First-principles data

TiGeO₄ in #47, +2% uniaxial strain along [100], other dimensions held by PET-MAD-S 1.6 (machine-learned potential) => E_strain 6.014 meV/atom, uniaxial stress (tension positive) 9.527 GPa
TiSn₂Ba₃O₉ in #123, +1.6% biaxial strain in the (100) plane, other dimensions held by GGA-PBEsol => calculated lowest direct bandgap 1.416 eV
dinickel orthosilicate (Ni₂SiO₄) in #227, +1.2% biaxial strain in the (111) plane by GGA-PBEsol => net magnetization 0.57 μB/atom
CuAuCs₂O₂ in #12 by GGA-PBEsol => transverse sound velocity v_t of the polycrystalline aggregate 1.045 km s⁻¹, θ_D from the mean sound velocity 116.1 K
CuAg₃Co₂ in #10 by GGA-PBEsol => net magnetization 0.56 μB/atom
Sn₄AuIn₄Cu in #5, -0.75% biaxial strain in the (001) plane by SCAN (remark: doubtful: the k-mesh, or the interpolation on it, may be too coarse) => D(E) averaged from about 0.2 eV below to about 0.2 eV above E_F 0.359 states/eV per atom
indium mononitride (InN), +3% uniaxial strain along [0001] by vdW-DF-cx => mean atomic volume 16.3 A^3/atom; vs lab value: unstrained InN (P63mc): volume 15.39 Å³/atom (diffraction)
HCrO2 in Pm, -1.2% uniaxial strain along [001] by SevenNet-l3i5 (machine-learned potential) => mean atomic volume 9.1 A^3/atom; vs lab value: unstrained HCrO2 (Pmn21): volume 7.70 Å³/atom (diffraction)
cubic CsSnBr3 in Pm-3m, +1% biaxial strain in the (110) plane, other dimensions held by PET-OMAD-S (machine-learned potential) => E_strain 1.125 meV/atom, average in-plane stress (tensile positive) 0.466 GPa
titanium (Ti) in #191, at 12 GPa by vdW-DF => mean atomic volume 16.1 A^3/atom; vs lab value: Ti (P63/mmc) at ambient pressure: volume 17.66 Å³/atom (diffraction)
VNb₃Ti₂N₆ in #156 by GGA-PBE => D(E) averaged from about 0.4 eV below to about 0.4 eV above E_F 0.497 states/eV per atom
Fe2Ni in I4/mmm, +1.6% biaxial strain in the (001) plane by GGA-PBE => net magnetization 1.93 μB/atom